## Hf$_{3}$TaPd$_{2}$Si$_{4}$ [Cm]
HSE06 results
calculated E$_{gap}$: 0.00 eV

## Pb$_{3}$Ge$_{2}$Si [P3m1]
LDA results
calculated E$_{gap}$: 0.00 eV

## Ca$_{2}$AuAs [Fm$\bar{3}$m]
HSE06 results
calculated E$_{gap}$: 0.37 eV

## GeSe [Cmcm]
N12-SX results
calculated E$_{gap}$: 0.00 eV
observed: GeSe (Pnma): band gap 1.2 eV (optical)

## RaMgPH [P3m1], -0.5% (0001) biaxial strain
HSEsol results
calculated E$_{gap}$: 2.62 eV

## K$_{2}$H$_{6}$GeO$_{6}$ [R$\bar{3}$]
HSE06 results
calculated E$_{gap}$: 6.23 eV

## ZrCu$_{2}$Sn [P6$_{3}$/mmc]
MS0 results
calculated E$_{gap}$: 0.00 eV

## LiSr2AgO4 [P4/mmm], +3% uniaxial strain along [001]
HSE06 results
calculated E$_{gap}$: 2.31 eV

## ordered Zr$_{0.5}$Ti$_{0.5}$NiGe$_{2}$ [P4mm], at 20 GPa
MS0 results
calculated E$_{gap}$: 0.00 eV

## MoNi$_{3}$ [R$\bar{3}$m]
HSE06 results
remark: doubtful: the cell isn't fully relaxed
calculated E$_{gap}$: 0.00 eV

## KNaC2N2 [Pmc21]
evGW0@r2SCAN results
calculated E$_{gap}$: 10.22 eV

## InAl$_{5}$As$_{3}$Sb$_{3}$ [P3m1]
r2SCAN-L results
calculated E$_{gap}$: 0.64 eV